{"formula": "intermetallic FePd3", "sg": "R-3m", "xc": "phonons alone in PBEsol, with the spins held in order, at 300 K", "resistivity due to electron-phonon scattering at 300 K [μΩ cm]": 4.15, "electron MFP for e-ph scattering ℓe-ph(300 K) [nm]": 58.1}
{"formula": "B8LiO4Sc7", "sg": "P-3m1", "case": "spin-orbit: if heavy", "xc": "phonons alone in r2SCAN, at 300 K", "resistivity due to electron-phonon scattering at 300 K [μΩ cm]": 47.29, "electron MFP at 300 K (r²SCAN, incl. SOC correction if any) [nm]": 5.8}
{"formula": "MnAg3", "sg": "I4/mmm", "xc": "phonons alone in PBEsol, with the spins held in order, at 300 K", "resistivity due to electron-phonon scattering at 300 K [μΩ cm]": 8.31, "electron MFP for e-ph scattering ℓe-ph(300 K) [nm]": 23.8}
{"formula": "magnesium scandium zirconium nitride (MgSc2Zr2N5)", "sg": "Immm", "case": "spin-orbit: if heavy", "xc": "phonons alone in r2SCAN, at 300 K", "resistivity due to electron-phonon scattering at 300 K [μΩ cm]": 22.33, "electron MFP at 300 K (r²SCAN, incl. SOC correction if any) [nm]": 12.3}
{"formula": "AlTi4N3", "sg": "P63/mmc", "case": "spin-orbit: if heavy", "experimental value": "resistivity 261 μΩ cm (295 K, research group's compilation)", "xc": "phonons alone in r2SCAN, at 300 K", "resistivity due to electron-phonon scattering at 300 K [μΩ cm]": 44.78, "electron MFP at 300 K (r²SCAN, incl. SOC correction if any) [nm]": 12.7}
{"formula": "Cu3Au-type Ni3Pt", "xc": "phonons alone in PBEsol, with the spins held in order, at 300 K", "resistivity due to electron-phonon scattering at 300 K [μΩ cm]": 3.70, "electron MFP for e-ph scattering ℓe-ph(300 K) [nm]": 34.2}
{"formula": "intermetallic PdCu6Zn", "sg": "Fm-3m", "case": "spin-orbit: if heavy", "xc": "phonons alone in r2SCAN, at 300 K", "resistivity due to electron-phonon scattering at 300 K [μΩ cm]": 5.43, "electron MFP at 300 K (r²SCAN, incl. SOC correction if any) [nm]": 24.2}
{"formula": "intermetallic Co6Ni9Ga", "sg": "R-3m", "xc": "phonons alone in PBEsol, with the spins held in order, at 300 K", "resistivity due to electron-phonon scattering at 300 K [μΩ cm]": 3.58, "electron MFP for e-ph scattering ℓe-ph(300 K) [nm]": 43.7}
{"formula": "Hf4Ru3CuSb4", "sg": "P-43m", "case": "spin-orbit: if heavy", "xc": "the Boltzmann equation for a metal (on r2SCAN's electron-phonon coupling, with PBEsol's spin-orbit correction)", "resistivity due to electron-phonon scattering at 300 K [μΩ cm]": 75.63, "phonon-limited resistivity at 300 K along the most conductive direction (r2SCAN, with any spin-orbit correction) [μΩ cm]": 75.63, "resistivity along the most resistive direction divided by that along the least resistive (r²SCAN, any spin-orbit correction included)": 1.00, "300 K mean free path of conduction electrons [nm]": 3.8, "r2SCAN Drude scattering time τ of electrons at 300 K, including any SOC correction [fs]": 11.6, "r2SCAN resistivity of a square wire of width 8 nm at 300 K, including any spin-orbit correction [μΩ cm]": 106.3}
{"formula": "intermetallic Ni2Pt", "sg": "Immm", "xc": "phonons alone in PBEsol, with the spins held in order, at 300 K", "resistivity due to electron-phonon scattering at 300 K [μΩ cm]": 3.55, "electron MFP for e-ph scattering ℓe-ph(300 K) [nm]": 38.7}
{"formula": "intermetallic CoRhGa6", "sg": "Cmmm", "case": "spin-orbit: if heavy", "xc": "phonons alone in r2SCAN, at 300 K", "resistivity due to electron-phonon scattering at 300 K [μΩ cm]": 152.49, "electron MFP at 300 K (r²SCAN, incl. SOC correction if any) [nm]": 2.8}
{"formula": "Ta5Ru3", "sg": "Im-3m", "case": "spin-orbit: if heavy", "xc": "the Boltzmann equation for a metal (on r2SCAN's electron-phonon coupling, with PBEsol's spin-orbit correction)", "resistivity due to electron-phonon scattering at 300 K [μΩ cm]": 40.33, "phonon-limited resistivity at 300 K along the most conductive direction (r2SCAN, with any spin-orbit correction) [μΩ cm]": 40.33, "resistivity along the most resistive direction divided by that along the least resistive (r²SCAN, any spin-orbit correction included)": 1.00, "300 K mean free path of conduction electrons [nm]": 6.2, "r2SCAN Drude scattering time τ of electrons at 300 K, including any SOC correction [fs]": 8.8, "r2SCAN resistivity of a square wire of width 8 nm at 300 K, including any spin-orbit correction [μΩ cm]": 70.6}
{"formula": "YZnSi", "sg": "P-6m2", "case": "spin-orbit: if heavy", "xc": "phonons alone in r2SCAN, at 300 K", "resistivity due to electron-phonon scattering at 300 K [μΩ cm]": 23.21, "electron MFP at 300 K (r²SCAN, incl. SOC correction if any) [nm]": 7.1}
{"formula": "ScZrFe4", "sg": "F-43m", "xc": "phonons alone in PBEsol, with the spins held in order, at 300 K", "resistivity due to electron-phonon scattering at 300 K [μΩ cm]": 20.21, "electron MFP for e-ph scattering ℓe-ph(300 K) [nm]": 5.9}
{"formula": "NbN", "sg": "P-62m", "case": "spin-orbit: if heavy", "experimental value": "NbN (phase not stated): resistivity 58 μΩ cm", "xc": "phonons alone in r2SCAN, at 300 K", "resistivity due to electron-phonon scattering at 300 K [μΩ cm]": 14.11, "electron MFP at 300 K (r²SCAN, incl. SOC correction if any) [nm]": 27.9}
{"formula": "lithium platinum silicide (Li2PtSi)", "sg": "F-43m", "case": "spin-orbit: if heavy", "xc": "the Boltzmann equation for a metal (on r2SCAN's electron-phonon coupling, with PBEsol's spin-orbit correction)", "resistivity due to electron-phonon scattering at 300 K [μΩ cm]": 10.84, "phonon-limited resistivity at 300 K along the most conductive direction (r2SCAN, with any spin-orbit correction) [μΩ cm]": 10.84, "resistivity along the most resistive direction divided by that along the least resistive (r²SCAN, any spin-orbit correction included)": 1.00, "electron MFP at 300 K (r²SCAN, incl. SOC correction if any) [nm]": 8.2, "r2SCAN Drude scattering time τ of electrons at 300 K, including any SOC correction [fs]": 8.1, "r2SCAN resistivity of a square wire of width 8 nm at 300 K, including any spin-orbit correction [μΩ cm]": 21.4}
{"formula": "scandium magnesium boride (Sc3MgB8)", "sg": "P6/mmm", "case": "spin-orbit: if heavy", "xc": "phonons alone in r2SCAN, at 300 K", "resistivity due to electron-phonon scattering at 300 K [μΩ cm]": 11.32, "electron MFP at 300 K (r²SCAN, incl. SOC correction if any) [nm]": 14.4}
{"formula": "AsBNb2", "sg": "P63/mmc", "case": "spin-orbit: if heavy", "xc": "phonons alone in r2SCAN, at 300 K", "resistivity due to electron-phonon scattering at 300 K [μΩ cm]": 31.58, "electron MFP at 300 K (r²SCAN, incl. SOC correction if any) [nm]": 8.5}
{"formula": "intermetallic V2MoRe", "sg": "Fm-3m", "case": "spin-orbit: if heavy", "xc": "the Boltzmann equation for a metal (on r2SCAN's electron-phonon coupling, with PBEsol's spin-orbit correction)", "resistivity due to electron-phonon scattering at 300 K [μΩ cm]": 5.64, "phonon-limited resistivity at 300 K along the most conductive direction (r2SCAN, with any spin-orbit correction) [μΩ cm]": 5.64, "resistivity along the most resistive direction divided by that along the least resistive (r²SCAN, any spin-orbit correction included)": 1.00, "electron MFP at 300 K (r²SCAN, incl. SOC correction if any) [nm]": 16.3, "r2SCAN Drude scattering time τ of electrons at 300 K, including any SOC correction [fs]": 19.0, "r2SCAN resistivity of a square wire of width 8 nm at 300 K, including any spin-orbit correction [μΩ cm]": 17.3}
{"formula": "intermetallic Li3MgPd4Be16", "sg": "P-43m", "case": "spin-orbit: if heavy", "xc": "phonons alone in r2SCAN, at 300 K", "resistivity due to electron-phonon scattering at 300 K [μΩ cm]": 11.81, "electron MFP at 300 K (r²SCAN, incl. SOC correction if any) [nm]": 11.9}
{"formula": "scandium gallium sulfide (Sc4GaS3)", "sg": "Pm-3m", "case": "spin-orbit: if heavy", "xc": "phonons alone in r2SCAN, at 300 K", "resistivity due to electron-phonon scattering at 300 K [μΩ cm]": 33.77, "electron MFP at 300 K (r²SCAN, incl. SOC correction if any) [nm]": 9.1}
{"formula": "B3BeSSc3", "sg": "P3m1", "case": "spin-orbit: if heavy", "xc": "phonons alone in r2SCAN, at 300 K", "resistivity due to electron-phonon scattering at 300 K [μΩ cm]": 34.32, "electron MFP at 300 K (r²SCAN, incl. SOC correction if any) [nm]": 5.0}
{"formula": "intermetallic Fe2CoRh", "sg": "Fm-3m", "xc": "phonons alone in PBEsol, with the spins held in order, at 300 K", "resistivity due to electron-phonon scattering at 300 K [μΩ cm]": 3.92, "electron MFP for e-ph scattering ℓe-ph(300 K) [nm]": 53.9}
{"formula": "intermetallic Fe2Ir3Sn", "sg": "Cmmm", "xc": "phonons alone in PBEsol, with the spins held in order, at 300 K", "resistivity due to electron-phonon scattering at 300 K [μΩ cm]": 51.17, "electron MFP for e-ph scattering ℓe-ph(300 K) [nm]": 3.0}
{"formula": "B4NTi3", "sg": "R-3m", "case": "spin-orbit: if heavy", "xc": "phonons alone in r2SCAN, at 300 K", "resistivity due to electron-phonon scattering at 300 K [μΩ cm]": 21.62, "electron MFP at 300 K (r²SCAN, incl. SOC correction if any) [nm]": 6.5}
{"formula": "HfAl2", "sg": "Fd-3m", "case": "spin-orbit: if heavy", "xc": "the Boltzmann equation for a metal (on r2SCAN's electron-phonon coupling, with PBEsol's spin-orbit correction)", "resistivity due to electron-phonon scattering at 300 K [μΩ cm]": 31.15, "phonon-limited resistivity at 300 K along the most conductive direction (r2SCAN, with any spin-orbit correction) [μΩ cm]": 31.15, "resistivity along the most resistive direction divided by that along the least resistive (r²SCAN, any spin-orbit correction included)": 1.00, "electron MFP at 300 K (r²SCAN, incl. SOC correction if any) [nm]": 33.4, "r2SCAN Drude scattering time τ of electrons at 300 K, including any SOC correction [fs]": 52.6, "r2SCAN resistivity of a square wire of width 8 nm at 300 K, including any spin-orbit correction [μΩ cm]": 113.1}
{"formula": "Fe3Pd", "sg": "Fm-3m", "xc": "phonons alone in PBEsol, with the spins held in order, at 300 K", "resistivity due to electron-phonon scattering at 300 K [μΩ cm]": 4.18, "electron MFP for e-ph scattering ℓe-ph(300 K) [nm]": 48.1}
{"formula": "yttrium aluminum sulfide (Y4AlS3)", "sg": "Pm-3m", "case": "spin-orbit: if heavy", "xc": "phonons alone in r2SCAN, at 300 K", "resistivity due to electron-phonon scattering at 300 K [μΩ cm]": 21.14, "electron MFP at 300 K (r²SCAN, incl. SOC correction if any) [nm]": 16.7}
{"formula": "intermetallic Fe4CoNi5", "sg": "P4/m", "xc": "phonons alone in PBEsol, with the spins held in order, at 300 K", "resistivity due to electron-phonon scattering at 300 K [μΩ cm]": 2.21, "electron MFP for e-ph scattering ℓe-ph(300 K) [nm]": 67.1}
{"formula": "intermetallic MnFe3Ni4", "sg": "I4/mmm", "xc": "phonons alone in PBEsol, with the spins held in order, at 300 K", "resistivity due to electron-phonon scattering at 300 K [μΩ cm]": 12.30, "electron MFP for e-ph scattering ℓe-ph(300 K) [nm]": 8.6}
{"formula": "intermetallic TaNbWMo", "sg": "F-43m", "case": "spin-orbit: if heavy", "xc": "the Boltzmann equation for a metal (on r2SCAN's electron-phonon coupling, with PBEsol's spin-orbit correction)", "resistivity due to electron-phonon scattering at 300 K [μΩ cm]": 5.13, "phonon-limited resistivity at 300 K along the most conductive direction (r2SCAN, with any spin-orbit correction) [μΩ cm]": 5.13, "resistivity along the most resistive direction divided by that along the least resistive (r²SCAN, any spin-orbit correction included)": 1.00, "electron MFP at 300 K (r²SCAN, incl. SOC correction if any) [nm]": 15.0, "r2SCAN Drude scattering time τ of electrons at 300 K, including any SOC correction [fs]": 15.7, "r2SCAN resistivity of a square wire of width 8 nm at 300 K, including any spin-orbit correction [μΩ cm]": 14.6}
{"formula": "C15 GdFe2", "sg": "Fd-3m", "xc": "phonons alone in PBEsol, with the spins held in order, at 300 K", "remark": "relaxed again to a volume 10% smaller than its try's", "resistivity due to electron-phonon scattering at 300 K [μΩ cm]": 29.11, "electron MFP for e-ph scattering ℓe-ph(300 K) [nm]": 4.2}